We ran vdW-DF on CdHgZn2S4 (Cm, #8) (at 1.5 GPa) and found that its cell volume per atom is 24.3 Å3/atom.
When ZrCoAuIn (P4mm) is calculated with PET-OMat-S (machine-learned potential), the incompressibility is 95 GPa.
We ran hybrid DFT (HSE06) on Li8GeO6 (R-3, #148) (+0.8% biaxial strain in the (0001) plane) and found that its calculated minimum vertical band gap is 5.932 eV.
We ran DFT (PBE) on Ca2AuN (Fm-3m, #225) (at 7.5 GPa) and found that its cell volume per atom is 17.8 Å3/atom. When Ca2AuN (Cmcm) at ambient pressure is measured, the volume is 19.89 Å³/atom (diffraction).
We ran DFT (PBEsol) on SiO2 (silica) (P1, #1) (+1% biaxial strain in the (001) plane) and found that its a-axis length is 4.988 Å, its b is 7.181 Å, its cell length c is 7.060 Å, its crystal density is 1.909 g cm⁻³, its average distance from each atom to its closest neighbor is 1.623 Å and its shortest O nearest-neighbour distance is 1.612 Å. In the lab, unstrained SiO2 (α-tridymite, triclinic (pseudo-orthorhombic), P1) shows a density of 2.281 g/cm³.
When Ta5NbC6 (P-6, #174) is calculated with DFT (PBE), the D(E) averaged from about 0.4 eV below to about 0.4 eV above EF is 0.511 states/eV per atom.
When YAl2BN4 (Pm, #6) (on the lattice of ScAl2BN4) is calculated with DFT (PBE), the average distance from each atom to its closest neighbor is 1.732 Å and the mean bond length between the Y site and its 4 nearest neighbours is 2.139 Å.
When ordered AlP0.5As0.5 (R3m, #160) (+1% biaxial strain in the (0001) plane) is calculated with GFN1-xTB (tight binding), the energy difference ΔE with respect to the unstrained lattice is 1.903 meV/atom and the half-trace of the in-plane stress tensor (compression negative) is 1.395 GPa.
When Hf8C3N3 (C2/m, #12) is calculated with DFT (r2SCAN), the D(E) averaged from about 0.4 eV below to about 0.4 eV above EF is 0.424 states/eV per atom.
When Li2AgSb (Cmcm, #63) (+2.4% biaxial strain in the (001) plane) is calculated with DFT (LDA), the calculated energy band gap is 0.16 eV.
When RbLiTi4O8 (F-43m, #216) is calculated with DFT (PBE), the D(E) averaged from about 0.4 eV below to about 0.4 eV above EF is 0.382 states/eV per atom, the spin polarization P close to the Fermi level is 14.34 % and the maximum local spin moment is 0.158 μB.
When L12-ordered Au3Cu (+2% uniaxial strain along [001]) is calculated with EAM (force field), the cell volume per atom is 15.8 Å3/atom. In the lab, unstrained Au3Cu (Pm-3m) shows a volume of 17.07 Å³/atom (diffraction).
When Ta2Nb3N5 (P-6m2) (-2.4% biaxial strain in the (0001) plane) is calculated with SevenNet-l3i5 (machine-learned potential), the cell volume per atom is 10.6 Å3/atom.
We ran DFT (LDA) on RbLiTaNbO6 (R3) (on the lattice of KLiTaNbO6) (remark: doubtful) and found that its me* is 2.70 m_e.
When CoCl2 (cobalt chloride) (P-3m1, #164) (on the lattice of CoBr2) is calculated with hybrid DFT (HSE06), the maximum local spin moment is 2.696 μB. As measured, unstrained CoCl2 (rhombohedral, R-3m) has an ordered moment of 3.1 μB (for Co, neutron diffraction).
We ran LAK on YTiO3 (R-3c, #167) and found that its D(E) averaged from about 0.2 eV below to about 0.2 eV above EF is 0.152 states/eV per atom, its spin polarization P close to the Fermi level is 99.95 % and its maximum local spin moment is 0.840 μB. Experiment gives YTiO3 (Pnma) an ordered moment of 0.753 μB (for Ti, the component along the 7.6 Å axis, at 2 K, by neutron diffraction, on a powder).
We ran DFT (PBEsol) on CrAu4 (I4/m, #87) (spins alternating (110) planes) (remark: doubtful: it includes the strain energy of another functional's geometry) and found that its energy relative to the FM-initialized state is -69.46 meV per Cr atom.
When Sn2Ge2SSe3 (Pm, #6) is calculated with revPBE (remark: doubtful: it includes the strain energy of another functional's geometry), the heat of formation is -0.27 eV atom⁻¹.
We ran rev-vdW-DF2 on NbReSSe3 (P3m1, #156) and found that its cell volume per atom is 20.3 Å3/atom.
When VBiAl2O6 (R3, #146) (on the lattice of ScBiAl2O6) is calculated with DFT (PBE), the average distance from each atom to its closest neighbor is 1.964 Å and the mean bond length between the V site and its 6 nearest neighbours is 2.088 Å.
We ran DFT (PBE) on Pd2Co2GeSi (P-6m2) (on the lattice of Pd2Ir2GeSi) and found that its magnetization M is 0.44 μB/atom.
We ran vdW-DF-cx on KLaNbRuO6 (F-43m, #216) (+3% uniaxial strain along [111]) and found that its D(E) averaged from about 0.2 eV below to about 0.2 eV above EF is 0.454 states/eV per atom and its maximum local spin moment is 0.004 μB.
We ran SevenNet-0 (machine-learned potential) on Sr3ZrSn2O9 (P-3m1, #164) and found that its min. optical phonon freq. at Γ (imag. as negative) is -130.7 cm-1.
We ran DFT (PBE) on Ruddlesden–Popper Sr3Ti2O7 (I4/mmm, #139) (+1% biaxial strain in the (001) plane) and found that its me* is 0.64 m_e.
When Zn3S2Se (P3m1, #156) is calculated with DFT (PBEsol), the a-axis length is 3.854 Å, the cell length c is 18.90 Å, the crystal density is 4.634 g cm⁻³, the average distance from each atom to its closest neighbor is 2.343 Å, the shortest Zn nearest-neighbour distance is 2.313 Å and the longest Zn–X distance (X = first-shell neighbor) is 2.439 Å.
We ran DFT (PBE) on Mn2Sb (dimanganese antimonide) (P4/nmm, #129) (spins alternating (100) planes) (remark: doubtful: it includes the strain energy of another functional's geometry) and found that its ΔE vs. FM start is 47.75 meV per Mn atom.
When AlAg (R-3m, #166) is calculated with DFT (PBEsol), the heat of formation is -0.07 eV atom⁻¹.
We ran PET-OMat-S (machine-learned potential) on Ga2AsBi (P-4m2, #115) (at 2 GPa) and found that its cell volume per atom is 22.5 Å3/atom.
When Cu2ScAlO4 (P2/m, #10) is calculated with DFT (PBEsol), the εs is 12.2.
We ran DFT (LDA) on GeSi5 (P3m1) and found that its cell volume per atom is 19.9 Å3/atom.
We ran MACE-MPA-0 (machine-learned potential) on HfZrPdP (P2_1/m, #11) and found that its cell volume per atom is 17.6 Å3/atom.
When Gd3MnPb3Bi2 (P6_3/mcm, #193) is calculated with PBE+U, the cell volume per atom is 27.8 Å3/atom.